DFT results

r2SCAN predicts that a sheet of AlSe (-2% biaxial strain in its plane) (remark: without LO-TO splitting) has a highest phonon wavenumber at q = 0 (without LO–TO splitting) of 470 1/cm. LDA predicts that Ti2SiPTe2 in P-4m2 (remark: without LO-TO splitting) has a highest phonon wavenumber at q = 0 (without LO–TO splitting) of 394 1/cm. As measured, unstrained Ba2UZnO6 (Fm-3m) has a highest zone-centre phonon of 762 cm⁻¹ (powder, Raman). PBEsol gives cubic double perovskite Ba2UZnO6 (+4.5% (001) biaxial strain) (remark: without LO-TO splitting) a highest phonon wavenumber at q = 0 (without LO–TO splitting) of 731 1/cm. PET-OMat-S (machine-learned potential) predicts that Lu4Sb3Se in Pmm2 (remark: without LO-TO splitting) has a highest phonon wavenumber at q = 0 (without LO–TO splitting) of 151 1/cm. r2SCAN+D3(BJ) predicts that C20H20F6O4PS12 in P-1 (at 1.5 GPa) (remark: without LO-TO splitting) has a highest phonon wavenumber at q = 0 (without LO–TO splitting) of 3185 1/cm. r2SCAN predicts that SrGaSiH in P3m1 (+2.4% biaxial strain in the (10-10) plane, other dimensions held) (remark: without LO-TO splitting) has a highest phonon wavenumber at q = 0 (without LO–TO splitting) of 1138 1/cm. SevenNet-0+D3(BJ) (machine-learned potential) gives Cu2Al2SiGeSe8 in C2 (remark: without LO-TO splitting) a highest phonon wavenumber at q = 0 (without LO–TO splitting) of 378 1/cm. vdW-DF predicts that SrHgAs in P-6m2 (remark: without LO-TO splitting) has a highest phonon wavenumber at q = 0 (without LO–TO splitting) of 141 1/cm. PET-OMAD-S (machine-learned potential) gives Al7PAs2Sb4 in R3m (remark: without LO-TO splitting) a highest phonon wavenumber at q = 0 (without LO–TO splitting) of 412 1/cm. PET-OMat-S (machine-learned potential) predicts that CaZnBiSb in I4/mmm (remark: without LO-TO splitting) has a highest phonon wavenumber at q = 0 (without LO–TO splitting) of 164 1/cm. rVV10 gives Re2SSeTe2 in P3m1 (remark: without LO-TO splitting) a highest phonon wavenumber at q = 0 (without LO–TO splitting) of 348 1/cm. r2SCAN predicts that TaPt6Sb in P4/mmm (remark: without LO-TO splitting) has a highest phonon wavenumber at q = 0 (without LO–TO splitting) of 173 1/cm. MACE-MPA-0 (machine-learned potential) gives Sc5In3 in I4/mmm (remark: without LO-TO splitting) a highest phonon wavenumber at q = 0 (without LO–TO splitting) of 203 1/cm. PBEsol gives Li8Ge in I4/mmm (remark: without LO-TO splitting) a highest phonon wavenumber at q = 0 (without LO–TO splitting) of 395 1/cm. EAM (force field) gives Pt5Cu in P-6m2 (remark: without LO-TO splitting) a highest phonon wavenumber at q = 0 (without LO–TO splitting) of 233 1/cm. rVV10 gives C8H6F3NO in P-1 (at 4.5 GPa) (remark: without LO-TO splitting) a highest phonon wavenumber at q = 0 (without LO–TO splitting) of 3326 1/cm.